Computed values

Compound; Space group; System; Functional; Result; measured
LiSrP; P4/nmm; -; PBEsol+SOC; computed min. direct gap 0.747 eV; -
In2B2O4SeS; Cm; -; DFT (PBEsol); computed min. direct gap 1.560 eV; -
NaSrCaInBr6; R3; -; HSE03+SOC; "computed min. direct gap 4.051 eV; G_Hill 6.67 GPa; isotropic Young's modulus in the Voigt–Reuss–Hill (VRH) scheme 17.96 GPa; elastic stiffness c11 28.21 GPa; elastic stiffness c12 16.37 GPa; elastic stiffness c13 15.36 GPa"; -
strontium disulfide; I4/mcm; at 4.5 GPa; DFT (PBEsol); computed min. direct gap 1.732 eV; -
ZnZrF6; R-3; -; DFT (r2SCAN); computed min. direct gap 6.777 eV; -
Li2TiI6; R-3; in the Li2HfI6 lattice; HSE06+D3; computed min. direct gap 1.916 eV; -
GaAl2P2As; P3m1; -; ωB97X; computed min. direct gap 7.097 eV; -
lithium zinc phosphide; F-43m; -; HSE06@PBE; computed min. direct gap 2.623 eV; -
Ba2TlTaO6; Fm-3m; +1.6% uniaxial strain along [001]; r2SCANh; "computed min. direct gap 3.949 eV; strain energy per atom 1.871 meV atom⁻¹; uniaxial stress σ (positive in tension) 2.668 GPa"; -
MgGe2I6; C2/m; -; r2SCAN+rVV10; computed min. direct gap 2.554 eV; -
ordered Ge0.75Si0.25; P-4m2; -1.5% strain applied along the [001] axis; hybrid DFT (HSE06); computed min. direct gap 1.078 eV; -
ordered Cd0.2Zn0.8S; R3m; [0001], [11-20] shear strain component = +1.8%; hybrid DFT (HSE06); "computed min. direct gap 2.702 eV; strain energy per atom 0.533 meV atom⁻¹; stress in shear 0.451 GPa"; Cd0.2Zn0.8S (alloy, F-43m): band gap 3.25 eV (film, 190 nm, optical absorption)
AuInS2; P42/m; -; DFT (PBEsol); computed min. direct gap 2.883 eV; -
CdGeIn4O8; R3m; -; hybrid DFT (HSE06); computed min. direct gap 2.001 eV; -
Cs2CoS2F; P-3m1; -; DFT (PBEsol); computed min. direct gap 0.941 eV; -
YGaAl2N4; P-42m; in the InGaAl2N4 lattice; DFT-LDA; computed min. direct gap 2.884 eV; -
ordered Ga0.5Al0.5N; R-3m; +2.4% strain applied along the [11-20] axis; hybrid DFT (HSE06); computed min. direct gap 3.926 eV; -
Hf2GeN4; I-42d; -; DFT (PBEsol); computed min. direct gap 1.531 eV; -
SrSiO3; Pm-3m; at 10 GPa; HLE16; computed min. direct gap 4.273 eV; -
zinc tin antimonide; I-42d; -; mBJ; computed min. direct gap 0.434 eV; band gap 0.4 eV
Mg3AsBr3; Pm; -; DD-RSH-CAM; computed min. direct gap 3.467 eV; -
Rb2NaInI4; P2/m; +1.5% biaxial strain parallel to (100), zero out-of-plane strain; hybrid DFT (HSE06); computed min. direct gap 3.640 eV; -
K2TeBr4I2; I4/m; under biaxial strain of +3% in the (001) plane; rSCAN; computed min. direct gap 2.350 eV; -
h-boron nitride; -; under biaxial strain of -1.2% in the (0001) plane; MN15; computed min. direct gap 7.650 eV; BN (hexagonal (h-BN), P63/mmc): smallest direct gap 6.4 eV (film, 300 K, photocurrent spectroscopy)
CsZnI3; Cmc21; at 3 GPa; hybrid DFT (HSE06); computed min. direct gap 3.902 eV; -
CsRb2LuI6; R3; -; DD-RSH-CAM; computed min. direct gap 6.546 eV; -
NaBiTe2; R-3m; -; DFT (PBEsol); computed min. direct gap 1.309 eV; -
Te2SeSO8; Cm; +1% biaxial strain in the (010) plane; HLE16; computed min. direct gap 3.397 eV; -
Ca2AgO6I; R3; +3% strain applied along the [1-100] axis; evGW0@r2SCAN; computed min. direct gap 3.833 eV; -
MgCd3STe3; P3m1; -; DFT (PBEsol); computed min. direct gap 0.780 eV; -
AuGeAs; R3m; in the AuSiAs lattice; PBE0; computed min. direct gap 2.567 eV; -
PbCd3Se2S2; C2; [001], [010] shear strain component = +1.5%; DFT (r2SCAN); computed min. direct gap 2.238 eV; -